DFT results

Within SevenNet-l3i5 (machine-learned potential), TiMoAl₂ (Amm2) (remark: without LO-TO splitting) is found to have a highest optical phonon frequency at Γ of 358 1/cm.
Within PBEsol, CsLuC₂O₆ (C2/c) (at 10 GPa) (remark: without LO-TO splitting) is found to have a highest optical phonon frequency at Γ of 1563 1/cm.
Within MACE-MPA-0 (machine-learned potential), Ga3PAs2 (Cm) (+2% uniaxial strain along [010]) (remark: without LO-TO splitting) is found to have a highest optical phonon frequency at Γ of 328 1/cm.
Within PBEsol, zinc-blende ZnS (-1.2% biaxial strain in the (001) plane) (remark: without LO-TO splitting) is found to have a highest optical phonon frequency at Γ of 287 1/cm. When unstrained ZnS (F-43m) is measured, the highest zone-centre phonon is 277.5 cm⁻¹ (16 K, Raman scattering).
Sr₂ZrCrO₆ (P4/mmm) was studied in PET-OMat-S (machine-learned potential) (remark: without LO-TO splitting), where its highest optical phonon frequency at Γ equals 759 1/cm.
Within MACE-MPA-0 (machine-learned potential), Bi2ScAlO6 (C2/m) (remark: without LO-TO splitting) is found to have a highest optical phonon frequency at Γ of 704 1/cm.
Within MACE-MPA-0+D3(BJ) (machine-learned potential), La₅ScO₉ (P3m1) (remark: without LO-TO splitting) is found to have a highest optical phonon frequency at Γ of 590 1/cm.
Within MACE-MPA-0 (machine-learned potential), NiAl2B6 (C2/m) (remark: without LO-TO splitting) is found to have a highest optical phonon frequency at Γ of 704 1/cm.
TiTa₃O₈ (P4/mmm) was studied in MACE-MPA-0 (machine-learned potential) (remark: without LO-TO splitting), where its highest optical phonon frequency at Γ equals 585 1/cm.
cubic tungsten(VI) oxide (-0.5% biaxial strain in the (001) plane) was studied in PBEsol (remark: without LO-TO splitting), where its highest optical phonon frequency at Γ equals 582 1/cm.
W₃MoSe₇Te (Cm) was studied in GFN1-xTB (tight binding) (remark: without LO-TO splitting), where its highest optical phonon frequency at Γ equals 307 1/cm.
Zr₂CN (P4/mmm) (-3% uniaxial strain along [001]) was studied in PBEsol (remark: without LO-TO splitting), where its highest optical phonon frequency at Γ equals 603 1/cm.
Nd₂Se₃ (neodymium(III) selenide) (P3̄m1) was studied in SevenNet-0 (machine-learned potential) (remark: without LO-TO splitting), where its highest optical phonon frequency at Γ equals 164 1/cm.
B2 CoGa (Pm3̄m) (+1.6% uniaxial strain along [111], other dimensions held) was studied in PET-MAD-S 1.6 (machine-learned potential) (remark: without LO-TO splitting), where its highest optical phonon frequency at Γ equals 243 1/cm.
fluorite-type cobalt disilicide (Fm3̄m) (-1.5% biaxial strain in the (111) plane) was studied in r2SCAN (remark: without LO-TO splitting), where its highest optical phonon frequency at Γ equals 368 1/cm.
Within SevenNet-0 (machine-learned potential), KBa₄P₃O (I4/mcm) (remark: without LO-TO splitting) is found to have a highest optical phonon frequency at Γ of 382 1/cm.
GaAl5N6 (P31m) was studied in SevenNet-l3i5 (machine-learned potential) (remark: without LO-TO splitting), where its highest optical phonon frequency at Γ equals 717 1/cm.
InAsAl₂N₄ (P4̄2m) was studied in PBEsol (remark: without LO-TO splitting), where its highest optical phonon frequency at Γ equals 639 1/cm.
GaAlSeS (P3m1) (+1.2% biaxial strain in the (0001) plane) was studied in PBE+D3(BJ) (remark: without LO-TO splitting), where its highest optical phonon frequency at Γ equals 468 1/cm.
Within r2SCAN, Ag₂TaNbO₆ (R3̄) (remark: without LO-TO splitting) is found to have a highest optical phonon frequency at Γ of 907 1/cm.
Pb₂SeTe (R3̄m) (at 1 GPa) was studied in AM05 (remark: without LO-TO splitting), where its highest optical phonon frequency at Γ equals 122 1/cm.
Within PBE, 4H-silicon carbide (at 10 GPa) (remark: without LO-TO splitting) is found to have a highest optical phonon frequency at Γ of 937 1/cm. When SiC (3-layer polytype, F-43m) at ambient pressure is measured, the highest zone-centre phonon is 795 cm⁻¹ (Raman).
Within CHGNet 0.3.0 (machine-learned potential), Bi2BAlO6 (P4/mmm) (remark: without LO-TO splitting) is found to have a highest optical phonon frequency at Γ of 1017 1/cm.
Within MACE-MPA-0 (machine-learned potential), hexagonal rubidium antimonide (P6₃/mmc) (-4.5% uniaxial strain along [1-100]) (remark: without LO-TO splitting) is found to have a highest optical phonon frequency at Γ of 93 1/cm.